{"formula": "Na₂PtH₃", "sg": "Immm", "xc": "r2SCAN", "magnetization M [μ_B/atom]": 0.0}
{"formula": "SrCd2O3", "sg": "R3m", "xc": "r2SCAN", "magnetization M [μ_B/atom]": 0.0}
{"formula": "LaAgSeCl₂", "sg": "Cmcm", "xc": "r2SCAN+D4", "magnetization M [μ_B/atom]": 0.0}
{"formula": "ScMgPt₂", "sg": "Fm3̄m", "xc": "r2SCAN, for the best-conducting or the mean polarisation", "remark": "above a zero of ε1 at 2.88 eV that is too damped to count", "ħω_p of the lowest plasmon (most conductive polarisation or polarisation average) [eV]": 11.66}
{"formula": "TiAs₂O₇", "sg": "C2/c", "xc": "r2SCAN", "crystal density [g/cm³]": 4.07, "energy relative to competing phases [meV per atom]": -47, "crystal binding energy relative to isolated atoms [eV per atom]": 4.92}
{"formula": "NaPtSb", "sg": "F4̄3m", "xc": "r2SCAN", "ΔH_f [eV per atom]": -0.4}
{"formula": "A15 Nb3Si", "sg": "Pm-3n", "xc": "linear response in PBEsol", "λ": 1.47}
{"formula": "SnAs", "sg": "Pm3̄m", "xc": "r2SCAN", "mean atomic volume [Å3/atom]": 23}
{"formula": "Y₂Zr₃O₉", "sg": "P1", "xc": "r2SCAN", "mean atomic volume [Å3/atom]": 13}
{"formula": "IrGa₂", "sg": "Cmcm", "xc": "r2SCAN", "bulk modulus B [GPa]": 180}
{"formula": "CsGeBr₃", "sg": "P4mm", "xc": "r2SCAN+rVV10", "ΔH_f [eV per atom]": -1.2}
{"formula": "NaMgBO₃", "sg": "C2/m", "xc": "r2SCAN", "ΔH_f [eV per atom]": -2.6}
{"formula": "Zn₄TeCl₆", "sg": "P6₃mc", "xc": "r2SCAN+rVV10", "ΔH_f [eV per atom]": -1.2}
{"formula": "Y2PtSe2", "sg": "P-3m1", "xc": "r2SCAN", "remark": "without LO-TO splitting", "highest-frequency Γ mode without LO–TO splitting [cm⁻¹]": 209}
{"formula": "Li₂Br₃O₂(ClO₂)", "sg": "P1̄", "xc": "r2SCAN+rVV10", "static dielectric constant ε_0": 7}
{"formula": "LiBaIn4", "sg": "Pmma", "xc": "r2SCAN", "ΔH_f [eV per atom]": -0.4}
{"formula": "RbHClF", "sg": "Pmn21", "xc": "G0W0 from r2SCAN", "minimum direct band gap E_g (G0W0 on r2SCAN) [eV]": 8.99, "difference between the direct and fundamental band gaps (G0W0 from r2SCAN) [eV]": 0.00}
{"formula": "Nowotny–Juza LiZnP", "xc": "HSE06", "remark": "without LO-TO splitting", "highest-frequency Γ mode without LO–TO splitting [cm⁻¹]": 367, "experimental value": "highest zone-centre phonon 363 cm⁻¹ (Raman scattering)"}
{"formula": "SrPtSb-type BaPtAs", "xc": "PBEsol", "magnetization M [μ_B/atom]": 0.0}
{"formula": "Li₄IrPdPt₂", "sg": "P6̄m2", "xc": "r2SCAN+rVV10", "mean atomic volume [Å3/atom]": 13}
{"formula": "Pb2ThS4", "sg": "I-42d", "xc": "r2SCAN+rVV10", "static dielectric constant ε_0": 98}
{"formula": "ScMgCu₄", "sg": "F4̄3m", "xc": "r2SCAN, from the optical spectrum", "plasma frequency of the conduction electrons [eV]": 4.75}
{"formula": "L12 ZrRh3", "sg": "Pm-3m", "xc": "r2SCAN", "ΔH_f [eV per atom]": -0.7}
{"formula": "KIrO₃", "sg": "Pm3̄m", "xc": "r2SCAN, for the best-conducting or the mean polarisation", "ħω_p of the lowest plasmon (most conductive polarisation or polarisation average) [eV]": 1.56}